Computed values

ordered In0.5Al0.5N in R-3m, rhombohedral
functional: PET-OMAD-S (machine-learned potential)
c44: 116.7 GPa
Voigt-Reuss-Hill Poisson ratio ν_VRH: 0.229
polycrystalline longitudinal sound velocity: 7.434 km/s
shear sound speed (polycrystalline): 4.406 km/s
θD^el: 666.1 K

YGaN2 in P-4m2, +1.5% biaxial strain in the (110) plane
functional: HSE06@PBE
computed electronic band gap: 1.59 eV

HfSc3B8 in P6/mmm, hexagonal
functional: GGA-PBEsol
density of electronic states g(E) within roughly 0.4 eV on either side of the Fermi level: 0.246 states/eV per atom
shear modulus (VRH average): 220.0 GPa
Young's modulus (Voigt–Reuss–Hill average): 493.2 GPa
c11: 547.2 GPa
c12: 52.58 GPa
c13: 86.20 GPa

cubic niobium carbide, -0.8% biaxial strain in the (001) plane
functional: r²SCAN
atomic volume: 11.1 Å³/atom
measured: unstrained NbC (Fm-3m): volume 11.16 Å³/atom (diffraction)

AlBP2 in P-4m2
functional: GGA-PBEsol
c33: 237.8 GPa
c44: 88.36 GPa
Voigt-Reuss-Hill Poisson ratio ν_VRH: 0.233
empirical-model Hv: 11.32 GPa
polycrystalline longitudinal sound velocity: 9.034 km/s
shear sound speed (polycrystalline): 5.328 km/s

GaB2N2P in I-4m2, tetragonal
functional: PBEsol on HSE06 bands+SOC
electron mobility averaged over all directions at 300 K: 238.4 cm2/V·s
basal-plane electron mobility at 300 K: 344.4 cm2/V·s
c-axis electron mobility at 300 K: 26.40 cm2/V·s
hole mobility μh at 300 K (averaged over directions): 223.9 cm2/V·s
in-plane (ab) hole mobility at 300 K: 264.9 cm2/V·s
μh,c (300 K): 141.9 cm2/V·s

GaAlN2 in P4/mmm, -1% uniaxial strain along [001]
functional: PET-OMat-S (machine-learned potential)
remark: without LO-TO splitting
top zone-centre optical mode: 651 cm^-1

wurtzite aluminum nitride, -2.25% biaxial strain in the (0001) plane
functional: GGA-PBEsol
effective mass of electrons: 0.31 m0

LuNiBC in P4/nmm
functional: GGA-PBEsol
phonon-limited basal-plane resistivity at 300 K: 18.14 micro-ohm cm
ρph(300 K) along c: 14.91 micro-ohm cm
electron-phonon mass enhancement parameter λ: 0.268
electron mean free path at 300 K: 14.15 nm

zinc blende aluminum phosphide, +2% uniaxial strain along [111], other dimensions held
functional: RPBE
computed electronic band gap: 1.73 eV
measured: unstrained AlP (F-43m): band gap 2.5 eV

rock-salt ZrC in Fm-3m, -1.5% biaxial strain in the (001) plane
functional: r²SCAN
density of electronic states g(E) within roughly 0.2 eV on either side of the Fermi level: 0.132 states/eV per atom
orientationally averaged unscreened plasma frequency: 3.232 eV
Drude plasma frequency for light polarized in the basal plane: 3.228 eV
unscreened plasma frequency along c: 3.240 eV
ρ × λ (directional average): 32.20 10⁻¹⁶ Ω m²
basal-plane resistivity scaling figure of merit (ρ0λ): 32.71 10⁻¹⁶ Ω m²

YC6 in Pm-3m, cubic
functional: r²SCAN
enthalpy of formation: 2.07 eV atom⁻¹

rutile-type ruthenium dioxide, -1.5% biaxial strain in the (001) plane
functional: GGA-PBE
density of electronic states g(E) within roughly 0.2 eV on either side of the Fermi level: 0.538 states/eV per atom
strain energy: 5.942 meV per atom
avg. in-plane stress (+ = tension): -6.246 GPa

GaBAs2 in R3m, rhombohedral
functional: GGA-PBEsol
shear modulus (VRH average): 64.73 GPa
Young's modulus (Voigt–Reuss–Hill average): 157.5 GPa
c11: 175.3 GPa
c12: 45.38 GPa
c13: 42.58 GPa

AuCuIn in F-43m, on the lattice of AuAgIn
functional: PET-MAD-S 1.6 (machine-learned potential)
shear modulus (VRH average): 0.63 GPa
Young's modulus (Voigt–Reuss–Hill average): 1.87 GPa
c11: 52.22 GPa
c12: 51.47 GPa
c44: 0.88 GPa
Voigt-Reuss-Hill Poisson ratio ν_VRH: 0.494

TiAgIr2 in P4/mmm, tetragonal, on the lattice of TiAgAl2
functional: GGA-PBE
computed electronic band gap: 0.00 eV